[r2SCAN] RhPd2Sn [P4/mmm] (remark: without LO-TO splitting): ω_max(Γ) = 212 cm^-1
[PET-OMAD-S (machine-learned potential)] alpha-N₃Na: atomic volume = 15 Å3/atom
[r2SCAN] rhombohedral AlInN₂ [R3̄m, rhombohedral], at 10 GPa: atomic volume = 10 Å3/atom
[PBEsol] KSbF6 [Fm-3m]: static ε_r = 3
[r2SCAN+D3(BJ)] orthorhombic BaMg₂O₃ [Immm, orthorhombic], at 4 GPa: static ε_r = 13
[HSE06] tetragonal Ge₇Si [P4̄m2, tetragonal], at 8 GPa: atomic volume = 21 Å3/atom
[WC] monoclinic RhTa [P2₁/m, monoclinic]: N(E) within ~0.4 eV of E_F = 0.741 states/eV per atom
[HSE06] rhombohedral BaLi₄P₂ [R3̄m, rhombohedral]: calculated smallest valence-to-conduction band gap at the same k-point = 2.093 eV
[HSE06+BSE] ZnO2 [Pa-3], +3% biaxial strain in the (001) plane: exciton binding energy (lowest direct state) = 0.969 eV, E_opt (first bright exciton) = 3.481 eV, refractive index at λ = 589 nm from the Bethe–Salpeter equation = 1.917
[PBEsol] Sc6O [P-31m], -4.5% uniaxial strain along [0001], other dimensions held: N(E) within ~0.2 eV of E_F = 1.339 states/eV per atom, strain energy per atom = 17.82 meV per atom, uniaxial stress (tension positive) = -6.590 GPa
[r2SCAN] monoclinic Cl₂Cs [C2/m, monoclinic] (remark: without LO-TO splitting): ω_max(Γ) = 341 cm^-1
[LDA] Sn2GePb5 [Cmm2]: N(E) within ~0.2 eV of E_F = 0.155 states/eV per atom
[HSE06] orthorhombic Ba₂Cu₃S₅ [Cmmm, orthorhombic], +2% biaxial strain in the (001) plane: N(E) within ~0.2 eV of E_F = 0.225 states/eV per atom, strain energy per atom = 8.288 meV per atom, average in-plane stress (tensile positive) = 2.630 GPa
[r2SCAN+rVV10] Sn2PbGeSe2Te2 [Pm], -1.6% biaxial strain in the (001) plane: frequency of the lowest Γ-point optical mode (negative values denote imaginary frequencies) = 23.23 cm^-1
[PBEsol] B2 AuMg: atomic volume = 17 Å3/atom; vs experimental value: volume = 17.31 Å³/atom (diffraction)
[r2SCAN] tetragonal zircon BiO₄V [I4₁/amd, tetragonal]: lattice constant a = 7.310 Å, c-axis lattice parameter = 6.453 Å, volumetric mass density = 6.240 g/cc, mean distance to the closest neighbouring atom = 1.830 Å; vs experimental value: a = 7.307, c = 6.466 Å, density = 6.25 g/cm³ (dreyerite, X-ray)
[MACE-MPA-0 (machine-learned potential)] rhombohedral AuBa₂P [R3̄m, rhombohedral] (remark: without LO-TO splitting): ω_max(Γ) = 176 cm^-1
[r2SCAN+D3(BJ)] orthorhombic BiMg₂N₃ [Cmc2₁, orthorhombic]: atomic volume = 14 Å3/atom
[PBEsol] orthorhombic La₂O₂S [Pnnm, orthorhombic]: static ε_r = 33
[HISS] Ba4MgAl [P4/mmm]: elastic stiffness c33 = 19.28 GPa, elastic stiffness c44 = 9.88 GPa, VRH Poisson's ratio = 0.188, longitudinal wave velocity of the polycrystalline aggregate = 2.827 km/s, v_t (polycrystal) = 1.752 km/s, Θ_D (elastic) = 157.9 K
[LDA] rhombohedral InSSeZr [R3m, rhombohedral] (remark: doubtful: it includes the strain energy of another functional's geometry): ΔH_f = -1.1 eV/atom
[PBEsol] tetragonal BGa₂P₃ [I4̄m2, tetragonal]: elastic stiffness c13 = 70.05 GPa, elastic stiffness c33 = 191.3 GPa, elastic stiffness c44 = 81.81 GPa, VRH Poisson's ratio = 0.234, estimated Vickers hardness (empirical correlation) = 10.30 GPa, longitudinal wave velocity of the polycrystalline aggregate = 7.031 km/s
[MACE-MPA-0 (machine-learned potential)] Mn2Ge2STe3 [R3m] (remark: not the ground state; without LO-TO splitting): ω_max(Γ) = 175 cm^-1
[r2SCAN] trigonal Cs₂F₆Zr [P3̄m1, trigonal]: atomic volume = 20 Å3/atom; vs experimental value: volume = 19.81 Å³/atom (diffraction)
[r2SCAN] rhombohedral S₃Sc₂ [R3̄c, rhombohedral], +0.8% biaxial strain in the (11-20) plane (remark: without LO-TO splitting): ω_max(Γ) = 345 cm^-1
[r2SCAN+SOC] orthorhombic As₄Ba₂HfRh₂Ti [C222, orthorhombic]: atomic volume = 23 Å3/atom
[PBEsol] tetragonal Cd₂Cl₂F₄InTl [I4mm, tetragonal]: calculated smallest valence-to-conduction band gap at the same k-point = 2.219 eV
[rev-vdW-DF2] tetragonal F₄Fr₂H₂KSb [I4/mmm, tetragonal]: calculated smallest valence-to-conduction band gap at the same k-point = 2.161 eV
[HSE06] hexagonal C₂GeSZr₄ [P6̄m2, hexagonal]: N(E) within ~0.2 eV of E_F = 0.296 states/eV per atom
[HSE06] rhombohedral BeCd₂S₄Zn [R3m, rhombohedral], +2.4% uniaxial strain along [11-20], other dimensions held: calculated E_gap = 2.6 eV
[PBEsol] hexagonal GaNV₂ [P6₃/mmc, hexagonal]: atomic volume = 11 Å3/atom
[SG4] tetragonal AtLa₃O₄ [P4/mmm, tetragonal]: static ε_r = 18